Computed values

Cd2BeO3 (space group P6_3mc) by r2SCAN => ΔEf -1.69 eV per atom
YCoC (space group Cmcm), (021) surface by r2SCAN => vacuum work function 3.80 eV
B2CO (space group P-4m2) by HSE06 => theoretical band gap 2.86 eV
CsRuClO6 (space group C2) by r2SCAN => net magnetic moment μ 0.00 μB per atom
In2MoO5 (space group C2/c) by r2SCAN+U => density 6.94 g/cm³, energy relative to competing phases 78 meV atom⁻¹
A15 Nb3Sn by r2SCAN => volume per atom 18.6 Å³ per atom [observed: volume = 18.42 Å³/atom (diffraction)]
Zn6Mn2As2Te5 (space group I-4m2) by r2SCAN+rVV10 => compression modulus 56 GPa
LuIn3O6 (space group P2_1/c), no spin by r2SCAN => volume per atom 12.8 Å³ per atom
GeW2O7 (space group C2/c) by r2SCAN+U+rVV10 => net magnetic moment μ 0.00 μB per atom
Ga2SnVO4 (space group C2/m) by r2SCAN+U+rVV10 => largest local moment 2.02 μB, net magnetization 0.00 T, Fermi-level spin polarization magnitude 0.00 %, ferromagnetic stabilization energy relative to the lowest competing magnetic order -74 meV per magnetic atom
Au2O3 (space group P21/m), no spin by r2SCAN => ΔEf -0.10 eV per atom [observed: Au2O3 (Fdd2): formation enthalpy = -12.98 kJ/mol (298 K)]
ScNiBe2 (space group R-3m), (11-26) surface, no spin by r2SCAN => specific surface energy 1.89 J/m²
La4NiAu3 (space group Pmm2) by PBEsol+DMFT at 600 K with a fixed double counting => magnetic-ion PDOS normalized to the total DOS at the poorer DMFT gap edge (0 when the gap is absent or determined by a wide band) 0.00 %
MgVO3 (space group Imma) by r2SCAN+U => ΔEf -2.71 eV per atom
V5S8 (space group C2/m) by r2SCAN => density 3.76 g/cm³, energy relative to competing phases -21 meV atom⁻¹, atomization energy per atom 4.81 eV per atom [observed: density = 3.9 g/cm³ (single crystal, F2/m setting, measured density)]
LaNiInRuO6 (space group P-1) by r2SCAN+U => volume per atom 11.7 Å³ per atom